Compound & Space group & System & measured & Method & Remark & Result \\
\hline
CoRu7 & #47 & +2.4% isotropic strain within the (001) plane & - & r2SCAN & - & DOS within ~0.2 eV of EF 1.132 states/eV per atom; spin polarization around the Fermi energy -6.77 %; maximum atom-resolved spin moment 1.936 μB \\
WSnS2Se2 & #8 & - & - & rVV10 & doubtful & DOS within ~0.2 eV of EF 0.252 states/eV per atom \\
ReSSe & #164 & +1% isotropic strain within the (0001) plane & - & PBE & - & DOS within ~0.2 eV of EF 0.842 states/eV per atom \\
SrPt2As2 & P4/nmm & - & - & r2SCAN & - & DOS within ~0.2 eV of EF 0.547 states/eV per atom \\
CsCl-type AlIr & - & at 7.5 gigapascals & AlIr (Pm-3m) at ambient pressure: melting point 2393 K (phase-diagram study by thermal analysis) & r2SCAN & - & DOS within ~0.2 eV of EF 0.214 states/eV per atom; mean Fermi velocity ⟨vF⟩ 5.283 10⁵ m/s; melting temperature Tm 3031 K \\
Hg2CuCo & #123 & - & - & PBE & - & DOS within ~0.2 eV of EF 1.070 states/eV per atom; mean Fermi velocity ⟨vF⟩ 2.806 10⁵ m/s; spin polarization around the Fermi energy -67.77 %; maximum atom-resolved spin moment 1.504 μB \\
Sr2HfRuO6 & I4/m & - & - & PW91 & - & DOS within ~0.2 eV of EF 0.278 states/eV per atom; spin polarization around the Fermi energy -98.63 %; maximum atom-resolved spin moment 1.331 μB \\
bcc Fe & Im-3m & - & ordered moment 2.2 μB (for Fe, by neutron scattering) & rSCAN & - & DOS within ~0.2 eV of EF 0.633 states/eV per atom; mean Fermi velocity ⟨vF⟩ 5.067 10⁵ m/s; spin polarization around the Fermi energy -64.72 %; maximum atom-resolved spin moment 2.796 μB \\
NiFe3 & #221 & same cell size and shape as Fe3Pt & - & PBE & - & DOS within ~0.2 eV of EF 1.237 states/eV per atom; mean Fermi velocity ⟨vF⟩ 2.525 10⁵ m/s; spin polarization around the Fermi energy -77.14 %; maximum atom-resolved spin moment 2.798 μB \\
In5IrLa & #123 & - & - & PBE & - & DOS within ~0.2 eV of EF 0.325 states/eV per atom \\
VTaH & #8 & -3% biaxial (001) strain at constant perpendicular cell length & - & optB88-vdW & - & DOS within ~0.2 eV of EF 0.597 states/eV per atom; mean Fermi velocity ⟨vF⟩ 4.562 10⁵ m/s; total energy per atom referenced to zero strain 30.28 meV per atom; mean biaxial stress (tension positive) -15.06 GPa \\
MoNbS2Se2 & #187 & +1.5% isotropic strain within the (0001) plane & - & MS2 & - & DOS within ~0.2 eV of EF 0.517 states/eV per atom \\
Mn2AlBi & Pmn21 & - & - & PBE & - & DOS within ~0.2 eV of EF 1.046 states/eV per atom; spin polarization around the Fermi energy -46.22 %; maximum atom-resolved spin moment 3.041 μB \\
WC-type tantalum(IV) carbide & - & - & - & r2SCAN & - & DOS within ~0.2 eV of EF 0.789 states/eV per atom; mean Fermi velocity ⟨vF⟩ 3.789 10⁵ m/s; energy relative to the rock-salt phase 438.8 meV per atom \\
SnGe6C & #156 & - & - & PBEsol & - & DOS within ~0.2 eV of EF 0.062 states/eV per atom \\
GaNi3Mg2 & #166 & +4.5% axial strain along [1-100] at fixed cross-section & - & PBEsol & - & DOS within ~0.2 eV of EF 0.481 states/eV per atom; total energy per atom referenced to zero strain 16.46 meV per atom; uniaxial stress (+ tensile, − compressive) 8.486 GPa \\
RhIrAl2 & P4/mmm & - & - & PBEsol & - & DOS within ~0.2 eV of EF 0.275 states/eV per atom; mean Fermi velocity ⟨vF⟩ 4.506 10⁵ m/s \\
CuS (copper(II) sulphide) & #131 & - & - & LDA & - & DOS within ~0.2 eV of EF 0.389 states/eV per atom; mean Fermi velocity ⟨vF⟩ 6.283 10⁵ m/s \\
NiCoRuSi6 & #44 & at 16 gigapascals & - & LDA & - & DOS within ~0.2 eV of EF 0.305 states/eV per atom \\
Ti2W & #139 & - & - & TPSS & - & DOS within ~0.2 eV of EF 1.693 states/eV per atom; mean Fermi velocity ⟨vF⟩ 2.763 10⁵ m/s \\
Ge2Pb3C3Sn2 & #156 & - & - & RPBE & - & DOS within ~0.2 eV of EF 0.466 states/eV per atom \\
Co2Fe2N & #123 & -3.6% isotropic strain within the (001) plane & - & WC & - & DOS within ~0.2 eV of EF 1.026 states/eV per atom; spin polarization around the Fermi energy -32.74 %; maximum atom-resolved spin moment 1.968 μB \\
Fe3CoPtNi & P4mm & - & - & PBEsol & - & DOS within ~0.2 eV of EF 1.031 states/eV per atom; spin polarization around the Fermi energy -71.77 %; maximum atom-resolved spin moment 2.826 μB \\
TiHfN2 & #59 & - & - & r2SCAN & - & DOS within ~0.2 eV of EF 0.294 states/eV per atom; polycrystalline shear modulus in the Voigt-Reuss-Hill approximation 155.6 GPa; VRH Young's modulus 392.9 GPa; Poisson's ratio νH in the Hill approximation 0.262; aggregate compressional wave velocity VP 6.959 km s⁻¹; polycrystalline shear wave velocity 3.950 km s⁻¹ \\
NiPtV & #44 & uniaxially strained by -1% along [100] & - & PBEsol & - & DOS within ~0.2 eV of EF 0.763 states/eV per atom; mean Fermi velocity ⟨vF⟩ 3.784 10⁵ m/s; total energy per atom referenced to zero strain 1.265 meV per atom; uniaxial stress (+ tensile, − compressive) -3.463 GPa \\
SnSTe & - & two-dimensional structure & - & rev-vdW-DF2 & - & DOS within ~0.2 eV of EF 0.687 states/eV per atom \\
Ge2P2Te & - & two-dimensional structure & - & PBEsol & doubtful & DOS within ~0.2 eV of EF 0.361 states/eV per atom \\
Sn2AuSb2 & #164 & at 2 gigapascals & - & PBE & - & DOS within ~0.2 eV of EF 0.494 states/eV per atom \\
Sn2InCuAg4 & #6 & -2% isotropic strain within the (010) plane & - & r2SCAN & - & DOS within ~0.2 eV of EF 0.290 states/eV per atom; mean biaxial stress (tension positive) -1.719 GPa \\
SnSeTe & #156 & - & - & LDA & - & DOS within ~0.2 eV of EF 0.491 states/eV per atom; mean Fermi velocity ⟨vF⟩ 5.982 10⁵ m/s \\
Al3Cu2Co & #42 & - & - & SCAN & - & DOS within ~0.2 eV of EF 0.409 states/eV per atom \\
K4NCl & #187 & - & - & rev-vdW-DF2 & doubtful & DOS within ~0.2 eV of EF 0.178 states/eV per atom \\